Simulation summary

Q: What does HSE06 give for In3Al2P4Sb [Imm2] (+1.6% uniaxial strain along [100], other dimensions held)?
A: The mean distance to the nearest neighbour is 2.505 Å, the shortest distance from In to its first shell of neighbours is 2.559 Å and the longest distance from In to its first shell of neighbours is 2.766 Å.

Q: What does HISS give for the Nb-Cr-Mn compound Nb2CrMn [Fm-3m] (-2% uniaxial strain along [001])?
A: The lowest optical phonon at the zone centre (negative if imaginary) is 241.5 cm⁻¹.

Q: What does r2SCAN give for the V-Sn compound V2Sn [I4/mmm]?
A: The volume is 15.7 Å³ per atom.

Task: estimate the OFR2 result for chromium silicide (CrSi2) [P4/mmm] (remark: not the ground state).
Answer: volume 13.4 Å³ per atom
Experimentally, CrSi2 (P6422) has a volume of 12.02 Å³/atom (diffraction).

Q: What does r2SCAN give for HfZrMo4 [F-43m]?
A: The volume is 18.1 Å³ per atom.

Q: What does r2SCAN give for Zn5SSe3Te [R3m]?
A: The volume is 19.2 Å³ per atom.

Task: estimate the TASK result for AlIn3Ge2S2 [C2].
Answer: calculated smallest direct gap 1.442 eV

Task: estimate the LDA result for the Mn-Ir-Co-Pb compound MnIrCoPb [F-43m] (at 12 GPa).
Answer: calculated band gap 0.00 eV

Q: What does PET-OMat-S (machine-learned potential) give for copper silver tin selenide (CuAg2SnSe4) [I-4]?
A: The volume is 26.2 Å³ per atom.

Q: What does HISS+SOC give for HgP2 [P63/mmc] (remark: doubtful: it relaxed to a cell whose proportions differ from the given one's by over 8%)?
A: The calculated band gap is 0.44 eV.

Q: What does LDA give for RbTlBa2Cl6 [R3]?
A: The calculated smallest direct gap is 4.234 eV.

Task: estimate the r2SCAN result for Al2TeSe4 [I4/m] (at 1.5 GPa).
Answer: change in volume -5.998 %

Task: estimate the HSE06+D3(BJ) result for BiP3S2Te4 [R3m].
Answer: energy of formation 0.07 eV per atom

Q: What does PBEsol give for Cs2Mn4Se3S [Amm2] (remark: not the ground state)?
A: The longitudinal speed of sound in a polycrystal is 4.266 km/s, the transverse speed of sound in a polycrystal is 2.464 km/s and the elastic Debye temperature is 298.4 K.

Task: estimate the HSE06 result for calcium bismuth oxide (Ca5Bi2O2) [P4/mmm].
Answer: energy of formation -1.86 eV per atom

Q: What does HSE06 give for CsNa4CuO2Se [P4/mmm]?
A: The volume is 23.6 Å³ per atom.